{"compound": "Ti3SnC2 MAX phase", "space_group": "P63/mmc", "system": "gap: HSE06, wavelength: 280, period: 113, width: 34, height: 169", "method": "r²SCAN, with independent particles", "film's refractive index n at 280 nm": 2.52, "film's extinction coefficient k at 280 nm": 2.73}
{"compound": "LiGe", "space_group": "P4/mmm", "experiment": "LiGe (I41/a): volume = 17.23 Å³/atom (293 K, diffraction)", "method": "r²SCAN", "volume [Å³/atom]": 15.5}
{"compound": "MnFe3Co4", "space_group": "Im-3m", "method": "r²SCAN", "shear modulus [GPa]": 125, "Young's modulus [GPa]": 311}
{"compound": "Nb6IrAl", "space_group": "Pm-3", "system": "(221) surface", "method": "r²SCAN", "surface energy [J/m2]": 2.61}
{"compound": "BaMgZnGa2N4", "space_group": "P2/m", "method": "LDA", "net magnetic moment [μB/atom]": 0.00}
{"compound": "Ti6Ga2O", "space_group": "Fm-3m", "method": "r²SCAN", "lattice thermal conductivity along a at 300 K by the Boltzmann equation in r2SCAN [W/(m K)]": 12.89, "lattice thermal conductivity along b at 300 K by the Boltzmann equation in r2SCAN [W/(m K)]": 12.89, "lattice thermal conductivity along c at 300 K by the Boltzmann equation in r2SCAN [W/(m K)]": 12.89, "free path beyond which half of the heat is carried at 300 K by the Boltzmann equation in r2SCAN [nm]": 24.4, "mean lattice thermal conductivity with one isotope of each element at 300 K by the Boltzmann equation in r2SCAN [W/(m K)]": 13.35, "share of the heat-carrying phonons' scattering that is by four-phonon collisions at 300 K by the Boltzmann equation in r2SCAN [%]": 4.7}
{"compound": "V5CN4", "space_group": "P-6m2", "method": "GGA-PBEsol", "calculated band gap [eV]": 0.00}
{"compound": "W3Mo", "space_group": "Pm-3n", "method": "r²SCAN", "density [g/cm³]": 16.72, "energy above competing phases [meV/atom]": 131, "cohesive energy [eV/atom]": 7.26, "states at Fermi level [per eV per atom]": 0.34}